DFT results

LDA run on tetragonal Fe2Ni3Ag intermetallic (space group P4/mmm) finished: DOS near EF (about ±0.2 eV) = 0.797 states/eV per atom, spin polarisation of the electronic states near the Fermi level = -51.62 %, largest local spin magnetic moment μ_spin = 2.504 μB
r2SCAN+D3(BJ) run on monoclinic InAlGa2TeSe3 (space group Cm) (remark: without LO-TO splitting) finished: maximum zone-center phonon frequency (no LO-TO splitting) = 378 1/cm
GGA-PBEsol run on ZrIr2Ni (space group P4/mmm) finished: incompressibility = 259 GPa
AM05 run on SrSn2TeS2 (space group C2) (remark: doubtful: the cell and its end members may not have kept one structure) finished: energy of mixing ΔE_mix (reference states: SrSn2Te3 and SrSn2S3, both in space group Immm) = 36.22 meV/atom
optB88-vdW run on tetragonal CuAg2Sn intermetallic (space group I4/mmm) finished: volume = 18.8 Å³ per atom
r2SCAN+D3(BJ) run on trigonal Zr3S3Se2Te (space group P3m1), -2.4% isotropic strain within the (0001) plane (remark: without LO-TO splitting) finished: maximum zone-center phonon frequency (no LO-TO splitting) = 350 1/cm
r²SCAN run on rhombohedral indium gallium zinc oxide (space group R3m), at 5 GPa finished: relative volume change = -2.578 %
r²SCAN run on orthorhombic strontium hafnium oxide (Sr2HfO4) (space group Pbam), +1.5% isotropic strain within the (001) plane finished: volume = 15.2 Å³ per atom
optB88-vdW run on monoclinic MgHg3RhNi intermetallic (space group C2/m), at 12 GPa finished: volume = 18.7 Å³ per atom
LDA run on trigonal aluminum tungsten oxide (Al2WO6) (space group P-31m), at 2.5 GPa finished: calculated energy gap = 2.40 eV
LDA run on Ta3NbW4 (space group Cmmm) (remark: doubtful: it includes the strain energy of another functional's geometry) finished: formation energy = -0.07 eV atom⁻¹
GGA-PBEsol run on Ba2Ga3Al (space group Cm) finished: mean first-shell distance ⟨R⟩ for the Ga site = 2.620 angstrom
r²SCAN run on rhombohedral magnesium zinc gallium oxide (MgZnGa4O8) (space group R3m) finished: volume = 10.2 Å³ per atom
r²SCAN run on orthorhombic barium manganese lead germanide (Ba2Mn4PbGe3) (space group Amm2) (remark: doubtful: it relaxed to a cell whose proportions differ from the given one's by over 8%) finished: formation energy = -0.41 eV atom⁻¹
PBEsol+DMFT run on trigonal CoAuCu intermetallic (space group P3m1), +2% isotropic strain within the (11-20) plane finished: largest screened d-shell local moment in the paramagnetic phase = 1.582 μB, maximum equal-time d-shell moment = 1.854 μB, mass enhancement m*/m = 6.459
HSE run on rhombohedral lithium gold hydride (LiAuH2) (space group R-3m) finished: lattice constant a = 3.231 angstrom, cell parameter along the c axis = 14.36 angstrom, density = 7.902 g/cc, average nearest-neighbor distance = 1.737 angstrom, minimum first-shell coordination distance d_min of H = 1.647 angstrom, d_max from H to its first coordination shell = 1.647 angstrom
GGA-PBEsol run on monoclinic mercury magnesium zinc sulfide (Hg2MgZn3S6) (space group Cm) finished: Voigt–Reuss–Hill shear modulus = 22.30 GPa, VRH Young's modulus = 60.18 GPa, maximum zone-centre phonon frequency ω_max of the modelled cell = 355.9 1/cm, energy of mixing ΔE_mix (reference states: HgZn2S3 and HgMg2S3, both in space group R3m) = 4.915 meV/atom, Poisson's ratio νH in the Hill approximation = 0.349, longitudinal wave velocity of the polycrystalline aggregate = 4.308 km/s
r²SCAN run on rhombohedral Hg4ZnSe2Te3 (space group R3m), -1% isotropic strain within the (11-20) plane finished: E(ε) − E(0) = 1.300 meV/atom, avg. in-plane stress (+ = tension) = -0.682 GPa
HSE run on CsRbAuF6 (space group Cm), +2% biaxial strain in the (010) plane (remark: doubtful: the average over energy may be far from the value at the Fermi level itself, and can even change the other way) finished: DOS near EF (about ±0.2 eV) = 0.582 states/eV per atom
GGA-PBEsol run on orthorhombic scandium gallium nitride (Sc5Ga3N8) (space group Pmmm) (remark: doubtful) finished: average high-frequency dielectric constant = 10.93, n∞ (orientational average) = 3.305
SevenNet-0 (machine-learned potential) run on TiTa3C2 (space group P3m1) finished: formation energy = -0.67 eV atom⁻¹
r²SCAN run on trigonal molybdenum gallium nitride (MoGaN2) (space group P3m1) finished: formation energy = -0.25 eV atom⁻¹
HSE run on orthorhombic zirconium gallium phosphide (Zr2GaP) (space group Cmcm) finished: softest optical mode frequency at q = 0 (negative if unstable) = 75.97 1/cm
WC run on tetragonal Rb2TaSI5 (space group I4mm) (remark: doubtful) finished: harmonic average of the effective mass of holes over crystal directions = 0.861 m_e
vdW-DF-C09 run on monoclinic MgGe2I6 (space group C2/m) finished: calculated lowest direct bandgap = 2.331 eV
r²SCAN run on Ti3Zn2Ge (space group P4/mmm) finished: volume = 15.4 Å³ per atom
r²SCAN run on orthorhombic Ca2Pt2Sn intermetallic (space group Immm) finished: room-temperature resistivity = 23.0 μΩ cm
HSE run on Cd4BeTe5 (space group R3m) finished: calculated energy gap = 1.74 eV
SevenNet-l3i5 (machine-learned potential) run on ZnTiIrGa (space group F-43m) (remark: without LO-TO splitting) finished: maximum zone-center phonon frequency (no LO-TO splitting) = 237 1/cm
GGA-PBEsol run on zinc-blende magnesium selenide (space group F-43m) finished: incompressibility = 48 GPa; vs experiment: MgSe (Fm-3m): bulk modulus = 62.8 GPa (powder, energy-dispersive X-ray diffraction under pressure)
LDA run on MnTe (space group P63mc), on the lattice of CdTe finished: softest optical mode frequency at q = 0 (negative if unstable) = 44.32 1/cm
DD-PBE0 run on monoclinic Ga2Al2Te3Se3 (space group Cm) finished: calculated energy gap = 1.41 eV